| Compound | Space group | System | Theory | Volume [Å³ per atom] | lab value |
|---|---|---|---|---|---|
| α-quartz SiO2 | P3121 | +1% biaxial strain in the (0001) plane | DFT (PBEsol) | 13.1 | unstrained SiO2 (P3121): volume 12.58 Å³/atom (diffraction) |